First-principles data

1. RbAuCl4 (rubidium tetrachloroaurate) (No. 15): B3LYP cell volume per atom 34.0 A^3/atom; vs lab value: volume = 29.33 Å³/atom (diffraction)
2. LaCuOTe (lanthanum copper oxytelluride) (No. 129): r²SCAN+D4 unit-cell parameter a 4.165 Å, lattice parameter c 9.310 Å; vs lab value: a = 4.181, c = 9.342 Å (Rietveld refinement of powder diffraction)
3. HoNiSb (F-43m): RPBE unit-cell parameter a 6.394 Å; vs lab value: a = 6.262 Å (MgAgAs type (half-Heusler))
4. B31 nickel monosilicide: BEEF-vdW E_f -0.45 eV/atom; vs lab value: formation enthalpy = -21.41 kcal/mol (298 K)
5. zircon-type holmium phosphate: r2SCAN (remark: the highest of several in any direction) longitudinal optical phonon frequency at the Γ point 1189 cm^-1
6. alpha-samarium: r²SCAN+D3 (remark: 4f moments left out) m_spin(Sm) 0.20 μ_B; vs lab value: ordered moment = 0.1 μB (rhombohedral, for Sm)
7. Ag5SbS4 (No. 36), single point on the r2SCAN geometry: r²SCAN with spin-orbit coupling calculated E_gap 0.98 eV; vs lab value: band gap = 1.6 eV (stephanite)
8. BiTeI (bismuth telluroiodide) (No. 156): r²SCAN+D4 NAC-corrected ω_max at Γ 155 cm^-1
9. Ag3PO4 (silver orthophosphate) (No. 218): r²SCAN+D4 E_f -1.25 eV/atom; vs lab value: formation enthalpy = -990 kJ/mol (cubic, 298 K)
10. PtCu3 (No. 221): LDA cell volume per atom 11.9 A^3/atom
11. D022 VNi3: rev-vdW-DF2 cell volume per atom 11.0 A^3/atom; vs lab value: volume = 11.14 Å³/atom (diffraction)
12. Ir (iridium): r²SCAN+rVV10 modulus of elasticity in shear (isotropic) 247 GPa, Young's modulus of a randomly oriented polycrystal 613 GPa, isotropic transverse contraction ratio 0.240, elastic stiffness coefficient c11 655 GPa, elastic stiffness coefficient c12 261 GPa, elastic stiffness coefficient c13 261 GPa; vs lab value: shear modulus = 208.88 GPa (A1 (fcc)), Young's modulus = 530 GPa (fcc, approximate), Poisson's ratio = 0.25 (polycrystal, 298 K), C11 = 580 GPa (single crystal, 300 K), C12 = 249 GPa (fcc)
13. zinc-blende CdTe (F-43m), on the r2SCAN+rVV10 structure: RPA bulk modulus B0 43 GPa; vs lab value: bulk modulus = 44.5 GPa (zincblende)
14. CuHg(SeO3)2 (No. 14): r²SCAN0 E_f -0.78 eV/atom
15. Cs2MgGe3Se8 (No. 19), r2SCAN+rVV10 optimized structure: r²SCANh calculated E_gap 2.49 eV; vs lab value: band gap = 2.04 eV (orthorhombic)
16. 3R-zirconium dichloride (No. 160): rVV10 unit-cell parameter a 3.429 Å, lattice parameter c 19.326 Å; vs lab value: a = 3.382, c = 19.38 Å (diffraction)